DFT results

r²SCAN run on Zn2In2S5 (R3m, no. 160) finished: calculated energy gap = 0.3 eV [experimental value: band gap = 2.7 eV (IIIa, 300 K, direct, E perpendicular to c, absorption)]
HISS run on lacunar spinel AlV4S8 (F-43m, no. 216), on the r2SCAN structure finished: calculated energy gap = 0.0 eV
r2SCAN0 run on Bi2O2Se (I4/mmm, no. 139) finished: calculated energy gap = 2.1 eV
B3LYP run on pyrite-type MnSe2 (Pa-3, no. 205) finished: calculated energy gap = 2.2 eV
r2SCANh run on olivine-type Cd2GeO4 (Pnma, no. 62), on the r2SCAN structure finished: calculated energy gap = 2.6 eV [experimental value: band gap = 3.15 eV (powder, photoelectrolysis spectra)]
optB86b-vdW run on SrMgF4 (P2_1, no. 4) finished: calculated energy gap = 6.8 eV
optB88-vdW run on A7 Sb finished: calculated energy gap = 0.0 eV [experimental value: Sb (amorphous): band gap = 0.1 eV]
GGA-PBE run on Be3Al2Si6O18 (P6/mcc) finished: calculated energy gap = 5.3 eV [experimental value: band gap = 8.9 eV (single crystal, 300 K, estimate from VUV reflection and luminescence excitation spectra)]
HSE run on InF3 (R-3c, no. 167) finished: calculated energy gap = 6.3 eV [experimental value: band gap = 8.2 eV]
r2SCAN0 run on VMoO5 (P4/n, no. 85), on the r2SCAN+U+rVV10 structure finished: calculated energy gap = 4.4 eV [experimental value: optical gap = 0.9 eV (direct allowed extrapolation, lower of two edges, photoacoustic spectroscopy)]
r2SCAN0 run on SbSBr (Pnma, no. 62) finished: calculated energy gap = 3.4 eV [experimental value: band gap = 2.22 eV (SbSI type)]
r²SCAN run on chalcopyrite CdSnP2 (I-42d) finished: calculated energy gap = 0.8 eV [experimental value: band gap = 1.17 eV (chalcopyrite)]